According to PET-OMat-S+D3(BJ) (machine-learned potential), β-HgS [F-43m] has a V/N of 26 A^3/atom. Experimentally, HgS (F-43m) has a volume of 25.05 Å³/atom (diffraction).
According to PBEsol, Zr5C2N3 [C2/m] (+0.75% uniaxial strain along [100]) has a DOS within ~0.2 eV of E_F of 0.277 states/eV per atom, a strain energy E_s of 0.890 meV per atom and a σ (uniaxial, tension positive) of 3.207 GPa.
At the r2SCAN level, ZrHfSrBaO6 [Pmmm] shows a CBM effective mass of 0.49 mₑ.
At the HSE06 level, In3GaP4 [R3m] shows a theoretical minimum direct band gap of 1.179 eV. When In0.75Ga0.25P (P63mc) is measured, the band gap is 1.6 eV (nanostructure, 10 K, photoluminescence assigned to band-to-band emission).